{"formula": "brookite TiO2", "sg": "Pbca", "xc": "Buckingham (force field)", "cell volume per atom [Å^3/atom]": 10.6, "measured": "volume = 10.72 Å³/atom (diffraction)"}
{"formula": "HfNb3Al2C2", "sg": "#156", "xc": "DFT-r2SCAN", "unit cell dimension a [Å]": 3.133, "lattice parameter c [Å]": 14.07, "mass per unit volume [g cm⁻³]": 7.432, "mean NN distance [Å]": 2.366}
{"formula": "YSc2Al2P5", "sg": "#160", "xc": "DFT-PBE", "electronic density of states near the Fermi level (within about 0.2 eV) [states/eV per atom]": 0.152}
{"formula": "CdSiO3", "sg": "C2/m", "case": "on the lattice of HgSiO3", "xc": "PBE+D3(BJ)", "CBM effective mass [m₀]": 0.34}